DFT results

At the HSE06@PBE level, SnGeO4 (space group F-43m) shows a computed band gap E_g of 3.67 eV.
According to r2SCAN, Hg₂STe (space group P4̄m2, #115) ((001) biaxial strain, ε = +0.5%) has a computed band gap E_g of 0.00 eV.
According to PBEsol, CoSbS (space group P2₁3, #198) ((001) biaxial strain, ε = -2.4%) has a computed band gap E_g of 0.44 eV. When unstrained CoSbS (pararammelsbergite type, Pbca) is measured, the band gap is 0.5 eV (thermal gap, from data above 600 K, resistivity vs temperature).
At the GW (G0W0@PBE) level, Al₂S₃ (space group R3, #146) shows a computed band gap E_g of 3.35 eV. When Al2S3 (α, P61) is measured, the band gap is 4.1 eV (300 K).
At the mBJ level, Ga3AlO6 (space group Cm) shows a computed band gap E_g of 4.82 eV. As measured, Al0.5Ga1.5O3 (alloy, monoclinic beta, C2/m) has a band gap of 5.15 eV (film, XPS energy loss onset).
At the HSE06@PBE level, Al₅P₄As (space group Cm, #8) shows a computed band gap E_g of 2.19 eV.
According to PBEsol, SnHfN₂ (space group Ima2, #46) has a computed band gap E_g of 1.51 eV.
According to HSE06@PBE, Sr₂Cl₂BrI (space group R3m, #160) ((0001) biaxial strain, ε = +2.4%) has a computed band gap E_g of 5.31 eV.
At the LAK level, W₆NiZn (space group Pm3̄, #200) (with the lattice vectors of Ta₆NiZn) shows a computed band gap E_g of 0.00 eV.
At the mBJ level, LiGaS₂ (space group P3m1, #156) shows a computed band gap E_g of 1.93 eV. Experiment gives LiGaS2 (orthorhombic Pna21) a band gap of 4.15 eV (single crystal, optical absorption).
At the r²SCAN+rVV10 level, BiSbSe₃ (space group Cm, #8) (remark: doubtful: the gap is so narrow that the bands may be crossed or inverted) shows a computed band gap E_g of 0.12 eV.
At the RPBE level, AgCu2Sn (space group P-6m2) shows a computed band gap E_g of 0.00 eV.
At the PBEsol level, CdZnS₂ (space group P3m1, #156) ((0001) biaxial strain, ε = +0.5%) shows a computed band gap E_g of 1.26 eV.
At the LDA level, ScZnGe (space group P-62m) shows a computed band gap E_g of 0.00 eV.
At the PBE level, Ag2Cu3NiIn2 (space group R3m) (at 3 GPa) shows a computed band gap E_g of 0.00 eV.
According to vdW-DF-cx, GeSi4C5 (space group R3m) has a computed band gap E_g of 0.00 eV.
At the PBEsol level, Ru₂Co₅Ni (space group P4/mmm, #123) shows a computed band gap E_g of 0.00 eV.
According to BLYP, In4Al2N3As3 (space group P3m1) has a computed band gap E_g of 0.00 eV.
According to PBEsol, TiSi₆C₇ (space group R3m, #160) (+0.75% strain applied along the [0001] axis) has a computed band gap E_g of 0.78 eV.
According to r2SCAN, KLuAg₈Sb₄ (space group C2/m, #12) has a computed band gap E_g of 0.00 eV.
According to r²SCAN+D3(BJ), BiScAl₂O₆ (space group P2₁/c, #14) has a computed band gap E_g of 2.23 eV.
According to SCAN, Pb₂HfTiO₆ (space group P4mm, #99) ((001) biaxial strain, ε = +1%) has a computed band gap E_g of 2.77 eV.
According to PBEsol, CuAl2-type Zr₂Fe (ε = +1.5% along [100], all other strain components zero) has a computed band gap E_g of 0.00 eV. When unstrained Zr2Fe (C16, I4/mcm) is measured, the band gap is 0 eV (a metal, no gap).
At the PBEsol level, SrPbTi2O6 (space group Pmm2) shows a computed band gap E_g of 2.08 eV. Measurements on Pb0.5Sr0.5TiO3 (alloy) find an optical gap of 3.55 eV (film).
At the PBE level, MgZnSn₂O₆ (space group Pmc2₁, #26) shows a computed band gap E_g of 1.48 eV.
According to r²SCAN+D3(BJ), KSnI₃ (space group Pm3̄m, #221) (with the lattice vectors of KGeI₃) has a computed band gap E_g of 0.00 eV.
According to HSE06@PBE, Cd5ZnS3Se3 (space group P3m1) (+0.5% biaxial strain in the (0001) plane) has a computed band gap E_g of 1.50 eV.
According to HSE06, AlCu₂InO₄ (space group P3̄m1, #164) has a computed band gap E_g of 1.98 eV.
At the HSE06@PBE level, NaCl-type MgTe (+2% strain applied along the [111] axis) shows a computed band gap E_g of 1.01 eV. As measured, unstrained MgTe (F-43m) has a band gap of 3.5 eV (quoted in the Experimental column of Table 1).
According to HSE03, Au₂CdGeSe₄ (space group I4̄2m, #121) has a computed band gap E_g of 0.00 eV.
At the rev-vdW-DF2 level, TiPtSe₄ (space group P2/m, #10) shows a computed band gap E_g of 0.00 eV.
At the GW (G0W0@PBEsol) level, NaO (space group P6̄2m, #189) shows a computed band gap E_g of 4.96 eV.